orthorhombic Cd2K2Rb2SiSn (#38)
functional: vdW-DF-cx
remark: doubtful: it includes the strain energy of another functional's geometry
ΔEf: -0.17 eV atom⁻¹

monoclinic AuCdKS2 (#13), -0.5% uniaxial strain along [100]
functional: vdW-DF
electron effective mass: 0.45 m_e

tetragonal Bi4O12Ti3
functional: DFT (PBEsol)
atomic volume: 12.4 Å³ per atom
experiment: Bi4O12Ti3 (Fmmm): volume 12.97 Å³/atom (diffraction)

orthorhombic MoO6Y2 (#41), on the lattice of Bi2MoO6
functional: DFT (PBEsol)
remark: doubtful
electron effective mass: 4.48 m_e

rhombohedral Se3Sn2 (#166)
functional: r2SCAN+rVV10
C33: 29.46 GPa
C44: 10.46 GPa
Voigt-Reuss-Hill Poisson ratio ν_VRH: 0.262

rhombohedral Al4As4SeZn (#160)
functional: DFT (PBEsol)
static εr: 11.4

tetragonal O4TaY (#115), on the lattice of BiTaO4
functional: DFT (r2SCAN)
avg. NN distance rNN: 2.090 Å
⟨dNN⟩ (Y site, 4-fold coordination): 2.188 Å

monoclinic C6HF5O (#9), -1% uniaxial strain along [100]
functional: r2SCAN+D3(BJ)
strain energy Es: 0.059 meV/atom
uniaxial normal stress (compression negative): -0.162 GPa

Ta3WO6 (R3)
functional: hybrid DFT (HSE06)
N(E) within ~0.2 eV of EF: 0.387 states/eV per atom

hexagonal CaGe2Rh3 (#191)
functional: DFT (PBEsol)
lowest zone-center optical phonon frequency (negative if imaginary): 67.72 cm⁻¹

GaSnBi2 (Fm-3m)
functional: AM05
N(E) within ~0.2 eV of EF: 0.616 states/eV per atom

CoGaGe (Pnma), -0.75% biaxial strain in the (001) plane
functional: BEEF-vdW
N(E) within ~0.4 eV of EF: 0.628 states/eV per atom
strain energy Es: 0.969 meV/atom
mean in-plane normal stress in the tension-positive convention: -1.133 GPa

pavonite (AgBi3S5), +1.5% biaxial strain in the (100) plane
functional: AM05
calculated bandgap: 0.45 eV
experiment: unstrained AgBi3S5 (C2/m): band gap 0.6 eV (polycrystal, 295 K, diffuse reflectance absorption edge)

Y3Cu4Ge4 (Immm), +3% uniaxial strain along [001]
functional: DFT (r2SCAN)
calculated bandgap: 0.00 eV

W2Ga3 (P-1)
functional: AM05
remark: doubtful: it includes the strain energy of another functional's geometry
ΔEf: 0.11 eV atom⁻¹

Mg2Sc2Ti (I4/mmm), +0.75% shear strain between [001] and [110]
functional: DFT (r2SCAN)
avg. NN distance rNN: 3.045 Å
minimum first-shell distance around Ti: 3.017 Å
first-shell Ti bond distance (max.): 3.199 Å

beta-GaSe (P63/mmc)
functional: B3LYP
calculated lowest direct bandgap: 2.178 eV
median ħω of optical transitions: 5.902 eV
experiment: smallest direct gap 1.97 eV (powder, diffuse reflectance)

orthorhombic CuLu2N3 (#71), on the lattice of La2CuN3
functional: BEEF-vdW
calculated bandgap: 0.00 eV

monoclinic AlAs4Ga5N2 (#8), +1.5% uniaxial strain along [001]
functional: MS-B86bl
calculated bandgap: 0.00 eV

monoclinic Al2As8Ga5In (#5), at 3 GPa
functional: DFT (r2SCAN)
reciprocal of the direction-averaged inverse hole effective mass: 0.177 m_e

orthorhombic Au2GeS4Sr (#23)
functional: hybrid DFT (HSE06)
calculated lowest direct bandgap: 1.617 eV
median ħω of optical transitions: 5.778 eV

hexagonal Ga2SeTe (#187)
functional: rSCAN
remark: doubtful: it includes the strain energy of another functional's geometry
ΔEf: -0.55 eV atom⁻¹

monoclinic FeNb2Se6 (#12)
functional: r2SCAN+rVV10
total magnetic moment per atom: 0.27 μ_B/atom

tetragonal Cd4S5Zn (#119)
functional: DFT (PBEsol)
reciprocal of the direction-averaged inverse hole effective mass: 0.292 m_e
Hill-averaged shear modulus GH: 19.77 GPa
Young's modulus E in the Hill approximation: 53.82 GPa
C11: 96.92 GPa
C12: 38.64 GPa

orthorhombic Re4SiV3 (#47)
functional: MVS
N(E) within ~0.2 eV of EF: 0.490 states/eV per atom

orthorhombic CLu4O3 (#65), -4.5% biaxial strain in the (001) plane, other dimensions held
functional: DFT (r2SCAN)
calculated bandgap: 0.00 eV

monoclinic C2N4O4S3 (#15), at 1.5 GPa
functional: GLLB-SC
calculated bandgap: 2.58 eV

trigonal NbS2Se2V (#164), no spin
functional: r2SCAN+rVV10
remark: doubtful: the k-mesh, or the interpolation on it, may be too coarse
relative energy vs. FM start: 145.4 meV per V atom

Sn3Zn2CdS3Se3 (Cm)
functional: MACE-MPA-0 (machine-learned potential)
ΔEf: -0.45 eV atom⁻¹

Sc2SnGeO5 (P3m1)
functional: r2SCAN+rVV10
atomic volume: 13.4 Å³ per atom

triclinic STe2Zn3 (#1)
functional: DFT (PBEsol)
remark: doubtful
reciprocal of the direction-averaged inverse hole effective mass: 0.426 m_e

hexagonal AsBHfTi (#186), on the lattice of HfTiAsP
functional: LDA+SOC
N(E) within ~0.2 eV of EF: 0.422 states/eV per atom